First-principles data

Ca₂SF₂ (P3̄m1), (011̄3) slab | r2SCAN | surface energy: 0.61 J/m2
GaNi₃Mn₂ (P6₃/mmc), (101̄1) slab | r2SCAN | surface energy: 1.98 J/m2
Ti₂Pb₂Rb₂O₇ (P3̄m1) | r2SCAN | formation energy: -2.41 eV/atom
W₂P (P4/nmm) | LDA | volume: 14.2 Å³/atom
Ni2Rh3Cd2Zn3Al (I4mm) | r2SCAN | volume: 13.9 Å³/atom
Ge₂Si₅H₂ (Cm), scheme: MBD-FI, parts: layers | HSE06 without dispersion (on r2SCAN+D4's structures) | exfoliation energy in HSE06 without a dispersion term: -1.0 meV/Å²
Rh₂TlO₄ (R3̄m) | r2SCAN | bulk modulus: 85 GPa
CsPd12Ag3S2 (P-3) | r2SCAN | volume: 18.8 Å³/atom
Ag3TaTe3Se (R3m) | r2SCAN's harmonic phonons | zero-point shift of the gap at a fixed lattice, with r2SCAN's phonons: -26 meV | shift of the gap at 300 K at a fixed lattice, with r2SCAN's phonons: -99 meV
CdCa₃O₄ (Cmmm) | r2SCAN+rVV10 | shear modulus: 73 GPa | Young's modulus: 185 GPa
ordered In₀.₈Ga₀.₂As (C2) | HSE06 | calculated band gap: 0.46 eV [measured: In0.8Ga0.2As (alloy, F-43m): band gap = 0.51 eV (film, 300 K, direct, epitaxial single crystal on (100) GaAs, n = 1e17 to 1e18 cm-3, electroreflectance)]
YNaSiO₄ (Pnma) | HSE06 | calculated band gap: 6.07 eV
Cu₄NbSi₂ (P4₂/mnm) | r2SCAN | bulk modulus: 177 GPa
Zr₃Te (I4̄) | r2SCAN | density: 7.25 g/cm³ | energy above competing phases: -20 meV/atom | cohesive energy: 5.41 eV/atom | states at Fermi level: 0.70 per eV per atom
Y₃Ge₅ (P6̄2c), (101̄1) slab | r2SCAN | surface energy: 0.99 J/m2
MnLi₃₁O₈SeCl₁₅ (Pm) | r2SCAN | density: 2.22 g/cm³ | energy above competing phases: 26 meV/atom | cohesive energy: 3.70 eV/atom
Y2ThNi9 (R-3m) | r2SCAN | shear modulus: 57 GPa | Young's modulus: 151 GPa
Zn₂PtLi (F4̄3m) | r2SCAN+rVV10 | magnetic moment: 0.00 μB/atom
Tc₄Ti₃Sc₂Ba (P4/nmm) | a learned potential, on a structure that the potential relaxed and DFT didn't | volume by a learned potential, on a structure that it relaxed and DFT didn't: 21.66 Å³ per atom | formation energy by a learned potential, on a structure that it relaxed and DFT didn't: -0.231 eV per atom | energy above rivals by a learned potential, on a structure that it relaxed and DFT didn't: 90 meV per atom
Cu₃La₃Sb₄ (I4̄3d) | HSE06 | calculated band gap: 0.54 eV
Ta₃MgBa₃KN₈ (P2₁/c) | r2SCAN | magnetic moment: 0.00 μB/atom
U5Ge3 (I4/mcm) | r2SCAN | volume: 23.9 Å³/atom [measured: U5Ge3 (P63/mcm): volume = 23.05 Å³/atom (diffraction)]
IrW₁₇Ta₂ (P4/nmm) | r2SCAN | energy above competing phases: 28 meV/atom | states at Fermi level: 0.37 per eV per atom
SrCu2O4 (P4/mnc) | HSE06 | volume: 14.1 Å³/atom